Computed values

A sheet of TiSnSe₂Te₂ (#6) (1 monolayer) was studied in LDA (remark: doubtful), where its electron work function equals 5.62 eV.
The (010) surface of PtNiGeSi (P21/m) (3.6 Å film) was studied in PBE, where its electron work function equals 4.52 eV.
W₂MoSi₆(001) surface (#21) (film 19.8 angstroms in thickness) was studied in PBEsol, where its electron work function equals 4.35 eV.
Within AM05, ordered Hf₀.₅Ti₀.₅Ge(010) surface (#38) (film 3.8 angstroms in thickness) is found to have an electron work function of 3.75 eV.
TiMoN₂(11-20) surface (#187) (film 7.2 angstroms in thickness) was studied in PBEsol, where its electron work function equals 4.09 eV.
Within PBEsol, Ga substituting for Ge in a sheet of GeS2 (25% Ga) is found to have an electron work function of 5.85 eV.
Within LDA, a (0001) film of Mg₃Au (~8 Å thick) is found to have an electron work function of 3.46 eV.
NbMo₅(010) surface (#65) (film 6.7 angstroms in thickness) was studied in PBEsol, where its electron work function equals 4.81 eV.
Within PBEsol, the (111) surface of NaTl-type LiZn (Fd-3m) (7.0 Å film) is found to have an electron work function of 2.90 eV.
A sheet of SnMoS₄ (#59) (1 monolayer) was studied in PBE+D3(BJ), where its electron work function equals 5.87 eV.
Experimentally, the (0001) surface of Ru (P63/mmc) has a work function of 5.4 eV ((0001) face). hcp ruthenium(0001) surface (film 4.3 angstroms in thickness) was studied in r2SCAN+rVV10, where its electron work function equals 5.11 eV.
WAl₅(10-10) surface (#182) (film 12.6 angstroms in thickness) was studied in LDA, where its electron work function equals 4.32 eV.
Within PBEsol, the (110) surface of L10 FePt (P4/mmm) (11.4 Å film) is found to have an electron work function of 5.03 eV.
A sheet of TiSnS₂Se₂ (#10) (1 monolayer) was studied in optB88-vdW, where its electron work function equals 6.14 eV.
The (101) surface of φ-AgIn2 (I4/mcm) (6.5 Å film) was studied in revPBE, where its electron work function equals 3.87 eV.
A sheet of ZrSnS₂Se₂ (#6) (1 monolayer) was studied in LDA, where its electron work function equals 6.11 eV.
Within PBE, a sheet of Zr2Ti2Te7Se (remark: doubtful) is found to have an electron work function of 4.89 eV.
ZrCuSi₂(100) surface (#129) (film 3.7 angstroms in thickness) was studied in WC, where its electron work function equals 4.54 eV.
FeB-type titanium monosilicide(100) surface (film 6.5 angstroms in thickness) was studied in vdW-DF-cx (remark: doubtful), where its electron work function equals 2.75 eV.
Within PBE, PtNiGe(100) surface (#59) (film 5.6 angstroms in thickness) is found to have an electron work function of 4.90 eV.
Within PBEsol, VW(010) surface (#65) (film 4.4 angstroms in thickness) is found to have an electron work function of 4.75 eV.
As substituting for Se in a sheet of In3AlGa2S3Se3 (1 in 9) was studied in PBEsol (remark: doubtful), where its electron work function equals 5.29 eV.
The (10-10) surface of Mn3Ir (P63/mmc) (4.5 Å film) was studied in PBEsol (remark: doubtful), where its electron work function equals 5.08 eV.
Within PBE, the (001) surface of pyrite-type RhSe2 (Pa-3) (9.1 Å film) is found to have an electron work function of 4.72 eV.